| Formula | Space group | Case | Theory | Volume [Å³/atom] | experiment |
|---|---|---|---|---|---|
| cubic BaTiO3 | Pm-3m | +1.5% uniaxial strain along [110] | vdW-DF-C09 | 12.7 | unstrained BaTiO3 (Pm-3m): volume = 12.86 Å³/atom (diffraction) |
| GdYH2O4 | Pm | - | PBEsol | 11.1 | - |
| Cd<sub>4</sub>S<sub>3</sub>Se | P3m1 | - | RPBE | 27.9 | - |
| In3Ag5O4 | C2/m | at 4 GPa | PET-OMAD-S (machine-learned potential) | 17.8 | - |
| MgZn<sub>2</sub>O<sub>3</sub> | P3m1 | (10-10)-plane biaxial strain: -1.5% | PBE | 12.1 | - |
| Sr2TiTaO6 | P4/mmm | - | WC | 12.5 | - |
| GaAlN<sub>2</sub> | R3m | at 1.5 GPa | CHGNet 0.3.0+D3(BJ) (machine-learned potential) | 10.9 | - |
| FeCoMn | P3m1 | - | PET-OMat-S (machine-learned potential) | 10.3 | - |
| Pb<sub>2</sub>BiTaO<sub>6</sub> | P4/mmm | - | MACE-MPA-0 (machine-learned potential) | 15.6 | - |
| ZnGeN<sub>2</sub> | P3m1 | ε_[11-20] = +0.8%, uniaxial | PET-OMAD-S (machine-learned potential) | 11.5 | unstrained ZnGeN2 (Pna21): volume = 11.40 Å³/atom (diffraction) |
| Ru<sub>4</sub>GeSi<sub>3</sub> | R3 | (0001)-plane biaxial strain: -2% | PET-OMAD-S (machine-learned potential) | 12.8 | - |
| HfZrTa<sub>3</sub>NbC<sub>6</sub> | Cm | ε_[001] = +0.75%, uniaxial | r²SCAN | 11.7 | - |
| Hf4ZrN5 | Immm | - | LDA | 11.2 | - |
| La<sub>2</sub>CuTiO<sub>6</sub> | Fm-3m | - | PBEsol | 11.8 | - |
| TiNb<sub>2</sub>N<sub>3</sub> | C2/m | - | PET-OMat-S (machine-learned potential) | 10.6 | - |
| Tm2Mn12GaGe11 | P6mm | - | PBE | 14.4 | - |
| MoRu<sub>2</sub>Ni<sub>2</sub>Al<sub>4</sub> | P3m1 | - | PET-OMat-S (machine-learned potential) | 15.8 | - |
| AlRu | R-3m | - | r²SCAN | 13.9 | AlRu (Pm-3m): volume = 13.39 Å³/atom (diffraction) |
| Sb2SSeTe | #160 | - | PBE+D3(BJ) | 26.8 | - |
| Ac<sub>2</sub>ZnSn | Fm-3m | - | PET-OMat-S (machine-learned potential) | 32.3 | - |
| Cd<sub>2</sub>HfSnO<sub>6</sub> | P4/mmm | - | PBE | 13.6 | - |
| MnGeO4 | Cmmm | - | MACE-MPA-0 (machine-learned potential) | 9.7 | - |
| Hf<sub>2</sub>ZrTiO<sub>8</sub> | C2/m | (001)-plane biaxial strain: -0.75% | PBE | 12.2 | - |
| Cs<sub>2</sub>LiVP<sub>2</sub> | Ibam | - | PBE | 36.8 | - |